At the HSEsol level, HgAg2SiTe4(100) [No. 121] (6.3-Å-thick slab) shows a theoretical VBM–CBM gap of 1.64 eV.

At the LDA level, a (110) film of ordered PtCd0.5Zn0.5 (ca. 8 Å thick) shows a theoretical VBM–CBM gap of 0.00 eV.

According to MS2, a (311) film of Al (about 11 Å thick) has a theoretical VBM–CBM gap of 0.00 eV.

At the LDA level, ThCr2Si2-type Ir2YSi2(100) (12.0-Å-thick slab) shows a theoretical VBM–CBM gap of 0.00 eV. Experiment gives bulk Ir2YSi2 (P4/nmm) a band gap of 0 eV (a metal, no gap).

At the LDA level, the (010) surface of Pt2AuAg [C2/m] (5.6 Å film) shows a theoretical VBM–CBM gap of 0.00 eV.

At the PW91 level, the (001) surface plane of galena (PbS) [No. 225] (15.0-Å-thick slab) shows a theoretical VBM–CBM gap of 0.87 eV. In the lab, bulk PbS (galena, Fm-3m) shows a band gap of 0.4 eV.

At the HSE level, TiZrSr2O6 [No. 225] shows a theoretical VBM–CBM gap of 3.87 eV.

According to GGA-PBEsol, MoW3Ta [No. 42] has a theoretical VBM–CBM gap of 0.00 eV.

According to HSE06@PBE, skippenite (Bi2Se2Te) [No. 166] has a theoretical VBM–CBM gap of 0.95 eV. When Bi2Se2Te (alloy, R-3m) is measured, the band gap is 0.25 eV (ARPES at 10-80 K).

At the GGA-PBE level, the (100) surface of Sn3Se2Te [Immm] (4.4 Å film) shows a theoretical VBM–CBM gap of 0.67 eV.

At the GGA-PBE level, cubic TaC(001) (4.5-Å-thick slab) shows a theoretical VBM–CBM gap of 0.00 eV.

At the HSE level, tetragonal TlSe [No. 140] shows a theoretical VBM–CBM gap of 0.74 eV. Experiment gives it a band gap of 0.74 eV (298 K).